Calculated properties

Q: What does HSE give for rhombohedral ScIn₃O₆ (R3)?
A: The calculated band gap is 3.7 eV.

In experiments on AuY (Pm-3m), the volume is 22.54 Å³/atom (diffraction).
Q: What does PET-OMat-S (machine-learned potential) give for B2 AuY?
A: The volume is 23 Å³/atom.

Task: estimate the GGA-PBE result for InAlO3 (I4/mcm).
Answer: mean electron effective mass 0.20 m_e

Task: estimate the revPBE result for AlNbO4 (I41/a) (remark: doubtful: it includes the strain energy of another functional's geometry).
Answer: formation energy -2.6 eV/atom

Measurements on Cr2CdS4 (Fd-3m) find a saturation moment per atom of 0.843 μB (spinel).
Task: estimate the GGA-PBEsol result for spinel Cr₂CdS₄ (Fd3̄m).
Answer: net magnetic moment 0.9 μB/atom

Q: What does PBE+D3(BJ) give for hexagonal SbVS₄ (P6₃/mmc) (ferromagnetic (0001) planes stacked antiferromagnetically)?
A: The lattice constant a is 3.401 Å, the lattice constant c is 23.19 Å, the density is 4.302 g/cm³ and the mean distance to the nearest neighbour is 2.509 Å.

Q: What does GGA-PBEsol give for monoclinic Ge₅STe₄ (Cm) ((001)-plane biaxial strain: +1.2%) (remark: doubtful)?
A: The hole mass (harmonic mean over directions) is 0.114 m_e.

Task: estimate the GGA-PBE result for cubic TiPbO₃ (at 2.5 GPa).
Answer: lowest optical phonon at the zone centre (negative if imaginary) -162.9 cm⁻¹

Task: estimate the HSE result for HgZn5Se2Te4 (P3m1).
Answer: calculated band gap 1.2 eV

Task: estimate the PBE+D3(BJ) result for W2TaReS8 (P-6m2) (-2% uniaxial strain along [11-20]).
Answer: lattice constant c 23.92 Å, density 7.840 g/cm³, mean distance to the nearest neighbour 2.408 Å, shortest distance from W to its first shell of neighbours 2.406 Å, longest distance from W to its first shell of neighbours 2.428 Å and mean transverse strain 0.416 %

Task: estimate the GGA-PBEsol result for rhombohedral Pb₄GeSeTe₄ (R3m) ((0001)-plane biaxial strain: -0.8%).
Answer: strain normal to the (0001) plane 0.845 %

Q: What does rev-vdW-DF2 give for α-PbO (remark: without LO-TO splitting)?
A: The highest zone-center phonon frequency is 396 cm-1.

Q: What does MACE-MPA-0 (machine-learned potential) give for monoclinic Nb₄TaC₅ (C2/m)?
A: The volume is 11 Å³/atom.

Q: What does GGA-PBE give for Sr2HfRuO6 (P4/mmm) (remark: doubtful)?
A: The net magnetic moment is 0.2 μB/atom.

Q: What does GGA-PBE give for monoclinic Mg (C2/m) (remark: doubtful)?
A: The density of states within about 0.2 eV of the Fermi level is 0.443 states/eV per atom and the mean Fermi velocity is 9.094 10⁵ m/s.

Q: What does GGA-PBE give for tetragonal Pd₂BaCSe (P4mm) ((100)-plane biaxial strain: -1%)?
A: The density of states within about 0.2 eV of the Fermi level is 0.358 states/eV per atom.

Task: estimate the GGA-PBE result for orthorhombic CuAsF₄ (Cmmm) (at 8 GPa).
Answer: largest spin moment on one atom 0.000 μB

Q: What does r²SCAN give for orthorhombic IrCoRuSi₆ (Imm2) (remark: doubtful: it includes the strain energy of another functional's geometry)?
A: The formation energy is -0.4 eV/atom.

Task: estimate the SevenNet-l3i5 (machine-learned potential) result for rhombohedral TiMg₂GeO₆ (R3).
Answer: bulk modulus 165 GPa

Q: What does GGA-PBEsol give for trigonal GeSiO₄ (P312)?
A: The energy relative to the P63 order is -0.570 meV/atom.

Q: What does HSE give for rhombohedral YC₃O₆H₃ (R3m) (in the unit cell of NdC₃O₆H₃)?
A: The calculated band gap is 5.8 eV.

Task: estimate the GFN1-xTB (tight binding) result for tetragonal In₃P₂As (I4̄m2).
Answer: shear modulus (Hill average) 20.12 GPa, Young's modulus (Hill average) 54.50 GPa, elastic constant C11 94.30 GPa, elastic constant C12 39.95 GPa, elastic constant C13 52.88 GPa and elastic constant C33 81.51 GPa

As measured, LaPd5 (P6/mmm) has a volume of 17.97 Å³/atom (diffraction).
Task: estimate the SevenNet-0 (machine-learned potential) result for LaPd5 (P6/mmm).
Answer: volume 19 Å³/atom

Q: What does r²SCAN give for tetragonal Al₇NiPt₂Ru₄ (P4mm) (-0.8% strain applied along the [110] axis)?
A: The volume is 13 Å³/atom.